Within HSE, Be2CdZn2S5 [R3m] is found to have a calculated band gap of 3.2 eV.
Pb3CdSe4 [C2/m] (-0.75% biaxial strain parallel to (010)) was studied in HSE, where its calculated smallest direct gap equals 1.358 eV.
Ti2ZnN [C2/m] was studied in HSE, where its V/N equals 13 Å³ per atom.
Within r2SCAN+SOC, Pb2GeSn [R-3m] is found to have a V/N of 35 Å³ per atom.
Mg5NbO6 [C2/m] was studied in HSE (remark: doubtful: a missing or small moment may come from starting with too little spin, or none), where its V/N equals 10 Å³ per atom.
Within HSE, Ru5Cu [P-62m] is found to have a lowest zone-centre optic mode frequency (negative when imaginary) of 151.5 cm⁻¹.
cubic BAs [F-43m] (-3% strain applied along the [001] axis) was studied in r²SCAN, where its E_strained − E_unstrained equals 10.20 meV per atom and its applied uniaxial stress (σ > 0 for tension) equals -7.861 GPa.
Within PET-OMat-S (machine-learned potential), VNi5 [C2/m] (+1% strain applied along the [001] axis) (remark: without LO-TO splitting) is found to have a highest optical phonon frequency at Γ of 273 cm⁻¹.
Ba2In2O5 [Ima2] (+1.2% strain applied along the [100] axis) was studied in r2SCAN+D4, where its average high-frequency dielectric constant equals 4.165 and its isotropically averaged refractive index n(λ → ∞) equals 2.041.
When unstrained InSe (P63/mmc) is measured, the band gap is 1.34 eV (12 K, photoluminescence). Within r2SCAN+D4, beta-InSe (+1% uniaxial deformation along [11-20], cell otherwise fixed) is found to have a calculated band gap of 0.8 eV.
Experimentally, BeTe (F-43m) has a smallest direct gap of 4.2 eV. BeTe [F-43m] was studied in HSE, where its calculated smallest direct gap equals 4.493 eV.
Within r²SCAN, trigonal silver fulminate (AgNCO) [R-3] (at 12 GPa) (remark: doubtful: two programs disagree under PBEsol) is found to have a longest N bond length in the first coordination shell of 1.229 Å.
Y2C [Cmcm] was studied in r²SCAN, where its volumetric mass density equals 4.456 g cm⁻³, its average nearest-neighbor distance equals 2.439 Å, its lattice parameter a equals 3.572 Å, its unit-cell parameter b equals 15.49 Å, its c-axis lattice parameter equals 5.112 Å and its smallest separation between any yttrium atom and another atom equals 2.410 Å.
ordered Mg0.5Hg0.5S0.75Se0.25 [R3m] (-2% biaxial strain parallel to (11-20)) was studied in HSE, where its lattice parameter a equals 4.108 Å, its c-axis lattice parameter equals 39.63 Å, its volumetric mass density equals 5.273 g cm⁻³, its average nearest-neighbor distance equals 2.486 Å, its shortest Mg nearest-neighbour distance equals 2.433 Å and its longest Mg bond length in the first coordination shell equals 2.559 Å.
ordered GeS0.6Se0.4 [Immm] was studied in GGA-PBEsol, where its lowest zone-centre optic mode frequency (negative when imaginary) equals -96.37 cm⁻¹.
Rb2ZrCl2I4 [C2/m] was studied in HSE, where its V/N equals 40 Å³ per atom.